{"compound": "zinc metastannate(001) slab", "space_group": "C2/m", "system": "film thickness 5.9 Å", "method": "r²SCAN", "electron affinity [eV]": 5.4}
{"compound": "α-SnO", "space_group": "P4/nmm", "system": "sheet, 2 layers", "method": "r²SCAN", "electron affinity [eV]": 3.5, "experiment": "SnO (P4/nmm): electron affinity 3.8 eV (printed film about 4 nm thick, UPS)"}
{"compound": "monoclinic indium monoselenide", "system": "2D form, layer number N = 1", "method": "PBE+D3", "electron affinity [eV]": 3.7, "experiment": "InSe (layered, R3m): electron affinity 4.45 eV (few layers)"}
{"compound": "wurtzite magnesium telluride(10-10) slab", "system": "film thickness 12.0 Å", "method": "r²SCAN", "electron affinity [eV]": 3.1}
{"compound": "wurtzite aluminum nitride(11-20) slab", "system": "film thickness 6.3 Å", "method": "GGA-PBE", "electron affinity [eV]": 3.1, "experiment": "AlN (wurtzite, P63mc): electron affinity 1.9 eV (298 K)"}
{"compound": "α-quartz silica(0001) slab", "system": "film thickness 5.5 Å", "method": "GGA-PBEsol", "electron affinity [eV]": 4.8, "experiment": "SiO2 (amorphous): electron affinity 0.9 eV (298 K)"}
{"compound": "tin platinum selenide SnPtSe4", "space_group": "P2/m", "system": "2D form, 2L", "method": "DFT-LDA", "electron affinity [eV]": 4.9}
{"compound": "In4AlAs5", "space_group": "I-4m2", "system": "(100) surface, 8.5 Å film", "method": "r²SCAN", "electron affinity [eV]": 3.9}
{"compound": "Pb2STe(11-20) slab", "space_group": "P3m1", "system": "film thickness 8.6 Å", "method": "GGA-PBE", "electron affinity [eV]": 3.9}
{"compound": "Ga3Se2S", "space_group": "Cm", "system": "2D form, layer number N = 1", "method": "HSE06@PBE", "remark": "doubtful", "electron affinity [eV]": 3.6}
{"compound": "Al2NP(11-20) slab", "space_group": "P3m1", "system": "film thickness 5.2 Å", "method": "GGA-PBEsol", "electron affinity [eV]": 4.0}
{"compound": "AlCl3", "system": "Ge substituting for Al in a sheet, 25% Ge", "method": "LAK", "electron affinity [eV]": 5.8}
{"compound": "YVO4", "space_group": "I41/amd", "system": "(110) surface, 5.0 Å film", "method": "WC", "electron affinity [eV]": 4.2}
{"compound": "HfZrS2Se2", "system": "2D form", "method": "rSCAN", "electron affinity [eV]": 5.3}
{"compound": "wurtzite GaN", "space_group": "P63mc", "system": "(10-10) surface, 8.3 Å film", "method": "optB86b-vdW", "electron affinity [eV]": 4.3, "experiment": "electron affinity 4.06 eV ((10-10) face, scanning tunnelling spectroscopy in vacuum)"}
{"compound": "r-boron nitride", "system": "2D form, 4L", "method": "DFT-LDA", "remark": "doubtful", "electron affinity [eV]": 2.6, "experiment": "BN (cubic, F-43m): electron affinity -0.3 eV"}
{"compound": "InGaSb2", "system": "(11-20) film, about 9 Å thick, with As for the outermost Sb", "method": "HSE06@PBE", "electron affinity [eV]": 3.6}
{"compound": "beta-Ge3N4", "space_group": "P63/m", "system": "(0001) surface, 7.7 Å film", "method": "DFT-LDA", "electron affinity [eV]": 5.4}
{"compound": "ZnSnI2Br4", "system": "2D form", "method": "rSCAN", "electron affinity [eV]": 5.1}
{"compound": "Hg2SSe", "space_group": "P63mc", "system": "(10-10) surface, 11.3 Å film", "method": "DFT-LDA", "electron affinity [eV]": 5.3}
{"compound": "SnGeSi", "space_group": "Cm", "system": "(010) surface, 6.2 Å film, hydrogen-capped", "method": "rVV10", "electron affinity [eV]": 3.5}
{"compound": "sodium thioarsenate(001) slab", "space_group": "P-42_1c", "system": "film thickness 7.2 Å", "method": "GGA-PBE", "electron affinity [eV]": 4.1}
{"compound": "cotunnite-type barium chloride(001) slab", "system": "film thickness 18.7 Å", "method": "r²SCAN", "electron affinity [eV]": 1.2}
{"compound": "zirconium nitride iodide", "space_group": "R-3m", "system": "2D form, layer number N = 1", "method": "optB88-vdW", "electron affinity [eV]": 4.7}